First-principles data

At the GGA-PBEsol level, NaCeP2Se6 in P2_1/c, No. 14 shows a calculated band gap E_g of 0.1 eV. According to r²SCAN, SrAuSi3 in I4mm, No. 107 has a crystal cohesive energy of 4.21 eV per atom. According to LDA, zabuyelite (lithium carbonate) in C2/c, No. 15 has a calculated band gap E_g of 5.0 eV. Experiment gives it an optical gap of 7.5 eV (roughly, between 7.1 and 7.6 eV by the onset's assumed shape, at 295 K, by reflection electron energy loss spectroscopy). According to rev-vdW-DF2, NaMgF3 in Pnma has an orientation-averaged shear modulus G of 43.3 GPa, an effective isotropic Young modulus Y of 108 GPa, an aggregate Poisson's ratio of 0.246, an elastic stiffness coefficient c11 of 137 GPa, an elastic stiffness coefficient c12 of 40.3 GPa and an elastic stiffness coefficient c13 of 49.5 GPa. As measured, it has a shear modulus of 46.7 GPa (single crystal, Brillouin spectroscopy). According to BLYP, tetragonal Heusler Rh2FeSn has a magnetic moment of 1.0 μB per atom. When it is measured, the saturation moment per atom is 0.925 μB. According to revPBE, Mn5Si3-type pentatitanium trisilicide has an atomic volume of 16 Å³ per atom. As measured, it has a volume of 15.57 Å³/atom (diffraction). According to revPBE+D3, under hydrostatic pressure, α-manganese(II,III) oxide (remark: D3 may have made this false) has a bulk elastic modulus of 120 GPa. When it is measured, the bulk modulus is 137.4 GPa. According to GGA-PBEsol, Ba2GdInSe5 in Cmc21 has a spin magnetic moment of Gd of 6.88 μB. According to AM05, Rb4Ge(P2Se6)2 in Pca21 (remark: it relaxed far from the starting structure) has a cell parameter a of 14.962 Å, a lattice constant b of 7.393 Å and a cell parameter along the c axis of 24.750 Å. When it is measured, a = 14.188, b = 7.357, c = 24.291 Å (293 K, diffraction, on the paper's own axes). According to revPBE, bismuth manganite in C2/c, No. 15 (remark: the same as without the splitting, since it is a metal in revPBE) has a highest Γ phonon frequency (with NAC) of 498 cm-1. At the r²SCAN+D3 level, corundum-type titanium(III) oxide shows a cell parameter a of 5.081 Å and a cell parameter along the c axis of 13.707 Å. In the lab, Ti2O3 (R-3c) shows a = 5.148, c = 13.636 Å (298 K). According to PBE+D3, gamma-nickel orthosilicate (remark: D3 may have made this false) has a spin magnetic moment of Ni of 1.55 μB. When Ni2SiO4 (Pnma) is measured, the ordered moment is 2.03 μB (for Ni, 2 K, neutron powder diffraction). According to rVV10, sodalite-type Ca4Al6WO16 in I-43m, No. 217 has an E_f of -3.1 eV per atom. According to BLYP, layered perovskite lanthanum dititanate in P2_1, No. 4 (remark: of the electrons alone, at long wavelengths) has an index of refraction (n) of 2.29 and an optical anisotropy Δn of 0.137. According to r²SCAN, paraelectric antimony sulfoiodide in Pnma, No. 62 has an elastic stiffness coefficient c44 of 13.4 GPa and an elastic stiffness coefficient c66 of 3.8 GPa. According to r²SCAN+rVV10, Cs2Hg3S4 in Ibam has an E_f of -0.8 eV per atom. According to r²SCAN0, K2Mo3O10 in C2/c has an atomic volume of 16 Å³ per atom. As measured, it has a volume of 16.02 Å³/atom (diffraction). According to LAK, yttrium tritelluride in Cmcm, No. 63 has a longitudinal sound speed of 3.06 km/s, a transverse sound velocity of 1.62 km/s and a T_Debye of 149 K. When it is measured, the Debye temperature is 183.8 K (single crystal, calorimetric, relaxation calorimetry). At the revTPSS level, TeI4 in I41/amd (remark: it relaxed far from the starting structure) shows an atomic volume of 65 Å³ per atom. At the B3LYP level, o-Ni4B3 shows an atomic volume of 8 Å³ per atom. As measured, it has a volume of 8.36 Å³/atom (diffraction). At the vdW-DF3-opt2 level, Sr2Bi2O5 in Pnma, No. 62 shows an E_f of -2.1 eV per atom. According to HSE06, B33 HfPt has an E_f of -1.3 eV per atom. Experiment gives it a formation enthalpy of -226 kJ/mol (experimental value quoted from Gachon et al.). According to GGA-PBE, fangite (Tl3AsS4) has a cell parameter a of 9.312 Å, a lattice constant b of 11.140 Å and a cell parameter along the c axis of 9.350 Å. In experiments on it, a = 8.894, b = 10.855, c = 9.079 Å (diffraction, on the paper's own axes). At the PBE0 level, aluminum arsenide (using the r²SCAN-relaxed structure) shows a calculated band gap E_g of 2.8 eV. In the lab, it shows a band gap of 2.15 eV (300 K).